Q: What does r2SCAN+D3(BJ) give for Na2HOCl [P2_1/m]?
A: The mean electronic relative permittivity is 2.345 and the long-wavelength refractive index (mean over directions) is 1.531.

Q: What does PBEsol give for InGaSSe2 [Cc] (-1% biaxial strain in the (010) plane) (remark: doubtful)?
A: The mean electronic relative permittivity is 7.758 and the long-wavelength refractive index (mean over directions) is 2.785.

Q: What does PBEsol give for BeZnSe2 [Pmn21]?
A: The mean electronic relative permittivity is 6.718 and the long-wavelength refractive index (mean over directions) is 2.592.

Q: What does r2SCAN give for Ba4PTe2I [I4/mmm] (remark: doubtful)?
A: The mean electronic relative permittivity is 5.580 and the long-wavelength refractive index (mean over directions) is 2.362.

Q: What does PBEsol give for In3Al2P5 [I-4m2] (-2% biaxial strain parallel to (001)) (remark: doubtful)?
A: The mean electronic relative permittivity is 9.786 and the long-wavelength refractive index (mean over directions) is 3.128.

Q: What does BLYP give for B2AsP [P-4m2] (superlattice period 1 + 1)?
A: The mean electronic relative permittivity is 9.263 and the long-wavelength refractive index (mean over directions) is 3.044.

Task: estimate the PBEsol result for Cs3RbC4N4 [Fmm2].
Answer: mean electronic relative permittivity 2.185 and long-wavelength refractive index (mean over directions) 1.478

Task: estimate the PBEsol result for Na2LiInBr4Cl2 [P1].
Answer: mean electronic relative permittivity 3.070 and long-wavelength refractive index (mean over directions) 1.752

Q: What does r2SCAN give for NaLuTe2 [R-3m]?
A: The mean electronic relative permittivity is 6.540 and the long-wavelength refractive index (mean over directions) is 2.557.

Task: estimate the r2SCAN+D3(BJ) result for BaAl2B2O7 [R32].
Answer: mean electronic relative permittivity 2.411, long-wavelength refractive index (mean over directions) 1.553 and birefringence (extraordinary less ordinary index) -0.076
As measured, it has an electronic permittivity of 2.46 (in the basal plane, square of the refractive index at the longest measured wavelength).

Q: What does r2SCAN give for Cd2ScIn3O8 [R-3m]?
A: The mean electronic relative permittivity is 4.273, the long-wavelength refractive index (mean over directions) is 2.067 and the birefringence (extraordinary less ordinary index) is 0.004.

Q: What does PBEsol give for Cd3ZnTe4 [R3m] (remark: doubtful)?
A: The mean electronic relative permittivity is 9.155, the mean lattice thermal conductivity at 300 K is 3.994 W/(m K), the lattice thermal conductivity across the c axis at 300 K is 4.184 W/(m K), the lattice thermal conductivity along the c axis at 300 K is 3.615 W/(m K), the mean lattice thermal conductivity at 300 K with a single isotope of each element is 4.056 W/(m K) and the long-wavelength refractive index (mean over directions) is 3.026.

Q: What does r2SCAN give for RbNa5H6 [P-62m]?
A: The mean electronic relative permittivity is 2.896, the long-wavelength refractive index (mean over directions) is 1.702 and the birefringence (extraordinary less ordinary index) is -0.004.

Task: estimate the PBEsol result for CdZn5SSe5 [Cm] (shear strain of +3.6% between the [001] and [010] directions) (remark: doubtful).
Answer: mean electronic relative permittivity 7.164 and long-wavelength refractive index (mean over directions) 2.677

Q: What does PBEsol give for TiSiO4 [Cmmm] (remark: doubtful)?
A: The mean electronic relative permittivity is 5.714 and the long-wavelength refractive index (mean over directions) is 2.390.

Q: What does r2SCAN+D3(BJ)-ATM give for Ag2LiRhH6 [P-3m1]?
A: The mean electronic relative permittivity is 4.722 and the long-wavelength refractive index (mean over directions) is 2.173.